Computed values

Ru4Co (R-3m) | r²SCAN (remark: doubtful) | ΔEf: 0.17 eV per atom
Al3Co2Ti (110) surface (P4/mmm), 4.0-Å-thick slab | PBEsol (remark: doubtful) | specific surface energy: 2.21 J m⁻²
AuRbS2 (Cmcm) | PBEsol | ΔEf: -0.59 eV per atom
Mn5Nb4Zr (110) surface (P4/mmm), 8.6-Å-thick slab | LDA | magnetic moment: 0.31 Bohr magnetons per atom
Mo2Se3Te (P3m1) | HSE06 | theoretical max. energy gap near EF: 1.145 eV | theoretical ε(lowest unoccupied) − ε(highest occupied): 1.145 eV; vs measured: Mo2Se3Te (alloy, P63/mmc): optical gap = 1.42 eV (1 layer, photoluminescence peak)
Ga4Se3Te3 (Cm) | HSE06 | theoretical band gap: 1.61 eV
Co7Rh2NbTa2 (P4mm) | PBEsol | D(E) averaged from about 0.4 eV below to about 0.4 eV above EF: 0.998 states/eV per atom
CoMnB2 (Pmc21) | PBEsol | average volume per atom: 7.8 Å³ per atom